Q: What does hybrid DFT (HSE06) give for ZrCu2Ga (space group Fm-3m, No. 225) (-2.25% [111] uniaxial strain, lateral dimensions fixed)?
A: The lowest optical phonon at the zone centre (negative if imaginary) is 146.1 cm⁻¹.

Q: What does RS-DDH give for HfPb2SiO8 (space group I-4m2, No. 119) (in the HfSn2SiO8 lattice)?
A: The theoretical smallest direct gap is 3.725 eV.

Task: estimate the PET-MAD-S 1.6 (machine-learned potential) result for dizirconium silicide (space group I4/mcm, No. 140) (in the Zr2Ge lattice).
Answer: lowest optical phonon at the zone centre (negative if imaginary) 136.7 cm⁻¹

Task: estimate the OFR2 result for ZrZn2Ga (space group I4/mmm, No. 139) (in the ZrAu2Ga lattice).
Answer: density of states within about 0.2 eV of the Fermi level 0.534 states/eV per atom and mean Fermi velocity 5.135 10⁵ m/s

Task: estimate the LAK result for Nb3AlC (space group Pm-3m, No. 221).
Answer: density of states within about 0.2 eV of the Fermi level 1.302 states/eV per atom

Q: What does PET-OMAD-S (machine-learned potential) give for ordered MgSe0.5Te0.5 (space group R-3m, No. 166)?
A: The lowest optical phonon at the zone centre (negative if imaginary) is 78.03 cm⁻¹.

Task: estimate the rev-vdW-DF2 result for barium metaniobate (space group C2/m, No. 12) (-2.4% [001] uniaxial strain, lateral dimensions fixed).
Answer: theoretical smallest direct gap 3.559 eV
When unstrained BaNb2O6 (C2221) is measured, the band gap is 3.84 eV (powder, diffuse reflectance).

Task: estimate the MACE-MPA-0 (machine-learned potential) result for Ag2BiGaO4 (space group P-3m1).
Answer: shear modulus (Hill average) 22.61 GPa, Young's modulus (Hill average) 62.91 GPa, elastic constant C11 109.6 GPa, elastic constant C12 76.90 GPa, elastic constant C13 68.68 GPa and elastic constant C33 272.8 GPa